{"compound": "AuO2Y", "space_group": "P63/mmc", "system": "N_O, biaxial ε_∥ = -1.5% on (0001), doping level 1/16", "method": "DFT-PBE", "lattice constant a [Å]": 3.528, "lattice parameter c [Å]": 12.25, "avg. dopant–NN distance (4 neighbors) [Å]": 2.227, "volume change per atom [%]": 0.113}
{"compound": "Pr2Ni2I", "space_group": "P63/mmc", "method": "DFT (LDA)", "maximum site-projected spin moment [Bohr magnetons]": 2.189}
{"compound": "HfNb3S8", "space_group": "P-3m1", "system": "2D form, layer count 1", "method": "DFT-PBE", "work function Φ [eV]": 5.42}
{"compound": "(100) H4K2Pt surface", "space_group": "I4/mmm", "system": "8.5-Å-thick slab", "method": "HSE06@PBE", "computed VBM–CBM gap [eV]": 3.84}
{"compound": "Ge2N2O", "space_group": "Cmc21", "system": "(010) surface, 8.8 Å film", "method": "HSE06@PBE", "computed VBM–CBM gap [eV]": 2.90}
{"compound": "(110) ordered Sc0.8Al0.2N surface", "space_group": "I4/mmm", "system": "4.4-Å-thick slab", "method": "DFT (r2SCAN)", "VBM depth below vacuum [eV]": 3.54}
{"compound": "Al2GaN3", "space_group": "P3m1", "system": "neutral Al_Ga (site 1 of 2), pure-element reservoirs, 48-atom supercell", "method": "DFT-PBEsol", "formation enthalpy [eV]": -1.82}
{"compound": "MgCd2Zn2Te5", "space_group": "Cm", "system": "neutral Te vacancy (next to 1 Mg and 3 Zn), 30-atom cell, from the pure elements", "method": "DFT (LDA)", "remark": "doubtful: it includes the strain energy of another functional's geometry", "formation enthalpy [eV]": 3.60}
{"compound": "Hf3O8Si", "space_group": "Immm", "method": "MACE-MPA-0 (machine-learned potential)", "highest Γ-point phonon frequency of the simulation cell [cm^-1]": 808.5, "ΔE_mix vs. P42/mnm HfO2 and P42/mnm SiO2 [meV atom⁻¹]": 108.3}
{"compound": "SSeTa", "space_group": "P21/m", "method": "rev-vdW-DF2", "remark": "doubtful: it includes the strain energy of another functional's geometry", "E_f [eV per atom]": -1.02}
{"compound": "GeSi2C2Sn", "space_group": "Cm", "system": "(010) surface, 7.0 Å film", "method": "DFT-PBE", "⟨d_NN⟩ [Å]": 1.979, "separation of the film's two opposite outermost atomic planes [Å]": 6.394, "shortest nearest-neighbor distance [Å]": 1.789}
{"compound": "(100) D022 Al3Ta surface", "space_group": "I4/mmm", "system": "15.3-Å-thick slab", "method": "DFT (LDA)", "work function Φ [eV]": 4.52, "expt.": "Al3Ta (phase not stated): work function = 3 eV (1500 K, approximate)"}
{"compound": "low cristobalite (O2Si)", "method": "PBE+D3(BJ)", "V/N [Å³/atom]": 12.5, "expt.": "volume = 14.11 Å³/atom (10 K, diffraction)"}
{"compound": "Nb2MoSi6", "space_group": "C222", "system": "(001) surface, 6.5 Å film", "method": "PET-OMat-S (machine-learned potential)", "surface energy γ [J/m²]": 1.88}
{"compound": "MnP-type ZrTe", "space_group": "Pnma", "system": "(001) surface, 3.5 Å film", "method": "DFT-PBE", "DOS near E_F (about ±0.2 eV) [states/eV per atom]": 1.559}
{"compound": "Sr", "system": "(311) slab, ca. 8 Å thick, outermost strontium exchanged for lead", "method": "rSCAN", "remark": "doubtful", "work function Φ [eV]": 2.85}
{"compound": "(0001) GeSiTa surface", "space_group": "P3212", "system": "13.4-Å-thick slab", "method": "DFT (LDA)", "remark": "doubtful: it includes the strain energy of another functional's geometry", "surface energy γ [J/m²]": 2.42}
{"compound": "(101) As2BaCo2 surface", "space_group": "I4/mmm", "system": "7.4-Å-thick slab", "method": "SevenNet-0 (machine-learned potential)", "surface energy γ [J/m²]": 0.67}
{"compound": "(110) N2NbV surface", "space_group": "Cmc21", "system": "7.9-Å-thick slab", "method": "DFT-PBE", "DOS near E_F (about ±0.2 eV) [states/eV per atom]": 0.645}
{"compound": "CdK2O6Se2", "space_group": "R-3m", "method": "DFT-PBEsol", "lattice constant a [Å]": 5.701, "lattice parameter c [Å]": 18.93, "expt.": "a = 5.697, c = 18.949 Å (298 K, diffraction)"}
{"compound": "AgCuIn4", "system": "(100) slab, film thickness ~10 Å", "method": "DFT (r2SCAN)", "work function Φ [eV]": 4.07}
{"compound": "AsPS4Sb4", "space_group": "Cm", "system": "Te_S (site 4 of 4), site fraction 1/12", "method": "DFT-PBEsol", "lattice constant a [Å]": 10.59, "lattice constant b [Å]": 3.947, "lattice parameter c [Å]": 12.24, "avg. dopant–NN distance (3 neighbors) [Å]": 2.921, "volume change per atom [%]": 2.430}
{"compound": "Pt3Ge2", "space_group": "Cmcm", "system": "(100) surface, 3.5 Å film", "method": "DFT-PBE", "surface energy γ [J/m²]": 0.74}
{"compound": "Cl6Cs2Re", "space_group": "Fm-3m", "method": "DFT-PBEsol", "maximum site-projected spin moment [Bohr magnetons]": 2.286}
{"compound": "PtSnMoSe6", "space_group": "R3", "system": "sheet, 2 layers", "method": "DFT (LDA)", "remark": "doubtful: the cells may differ in a second way, such as a distortion that only some of them made, so their differences needn't come from the stated change", "direction-averaged hole mass m_h (harmonic mean) [m₀]": 0.954}
{"compound": "CLaLuO", "space_group": "R3m", "method": "MACE-MPA-0 (machine-learned potential)", "E_f [eV per atom]": -1.71}
{"compound": "(110) B2CoFe3 surface", "space_group": "Fmm2", "system": "3.6-Å-thick slab", "method": "DFT-PBE", "work function Φ [eV]": 4.24}
{"compound": "Fe2SnSi", "space_group": "P-6m2", "method": "PET-OMat-S (machine-learned potential)", "V/N [Å³/atom]": 15.1}
{"compound": "Ba2O12PbSnZr4", "space_group": "Amm2", "method": "SCAN", "computed VBM–CBM gap [eV]": 3.27}
{"compound": "ordered Si0.5Ge0.5O2", "space_group": "Pnc2", "system": "Ga_Ge, site fraction 1/4", "method": "r2SCAN+rVV10", "net magnetic moment of the simulation cell (spin only) [Bohr magnetons]": 1, "maximum site-projected spin moment [Bohr magnetons]": 0.149}
{"compound": "(100) rutile-type IrO2 surface", "system": "4.5-Å-thick slab", "method": "DFT-PBEsol", "surface energy γ [J/m²]": 2.12}
{"compound": "Ga2Te5", "space_group": "I4/m", "system": "neutral H_i, 28-site supercell, μ_Te at the Te-rich limit", "method": "PBE+D3", "remark": "doubtful: it includes the strain energy of another functional's geometry", "formation enthalpy [eV]": 1.15}